Calculated properties

When CaSi (Cmcm) is measured, a = 4.59, b = 10.795, c = 3.91 Å (diffraction, on the paper's own axes) and the density is 2.39 g/cm³ (orthorhombic, 298 K). CrB-type CaSi was studied in r²SCAN, where its a equals 4.545 angstrom, its lattice parameter b equals 10.69 angstrom, its c-axis length equals 3.903 angstrom, its crystal density equals 2.387 g cm⁻³, its mean nearest-neighbour distance equals 2.764 angstrom and its minimum first-shell coordination distance d_min of Si equals 2.442 angstrom. orthorhombic RaAu₂F₆ (Immm) was studied in GGA-PBEsol, where its lowest Γ-point phonon frequency excluding acoustic modes (imaginary reported as negative) equals -29.30 cm^-1. Within GGA-PBEsol, rhombohedral CaCd₃ZnTe₅ (R3m) (remark: doubtful) is found to have an average high-frequency dielectric constant of 7.883 and a mean long-wavelength refractive index of 2.808. Experiment gives CdCN2 (R-3m) a volume of 13.10 Å³/atom (diffraction). tetragonal CdCN₂ (I4̄m2) was studied in PET-OMat-S (machine-learned potential), where its average volume per atom equals 17.4 Å3/atom. tetragonal ScPd₅As (P4/mmm) was studied in GGA-PBEsol, where its B_0 equals 170 GPa. Within HSE06+BSE, Cs₂AgSbCl₆ double perovskite (Fm3̄m) is found to have a BSE refractive index at 589 nm of 2.431. orthorhombic InAl₃P₂Sb₂ (Cmm2) was studied in r²SCAN (remark: without LO-TO splitting), where its highest phonon wavenumber at q = 0 (without LO–TO splitting) equals 375 cm^-1. Within HSE06, tetragonal NaAgC₂ (P4/mmm) is found to have a crystal density of 3.367 g cm⁻³, a mean nearest-neighbour distance of 1.817 angstrom, an a of 3.787 angstrom, a c-axis length of 5.328 angstrom and an average Ag-site bond length (2 nearest neighbors) of 2.045 angstrom.